At the r²SCAN level, Ba2Ag5BiS6 (space group C2/m) shows a cell volume per atom of 23.7 Å^3/atom.
At the PET-OMat-S (machine-learned potential) level, IrPt (space group P4/nmm) shows a cell volume per atom of 15.1 Å^3/atom.
According to r²SCAN, MnCoNi4 (space group Pmmm) has a cell volume per atom of 11.0 Å^3/atom.
According to r²SCAN, LiBaIrH6 (space group F-43m) has a cell volume per atom of 12.6 Å^3/atom.
Measurements on AlCl3 (C2/m) at ambient pressure find a volume of 22.09 Å³/atom (diffraction). According to HSE06+D3(BJ), AlCl3 (aluminum chloride) (space group R-3) (at a pressure of 3 GPa) has a cell volume per atom of 19.6 Å^3/atom.
At the PBEsol level, Si2GeSn (space group P3m1) (at a pressure of 1 GPa) shows a cell volume per atom of 23.5 Å^3/atom.
According to r²SCAN, CaAuZn3 (space group I4mm) has a cell volume per atom of 19.2 Å^3/atom.
According to PBEsol, Rb4KH5 (space group R-3m) has a cell volume per atom of 25.2 Å^3/atom.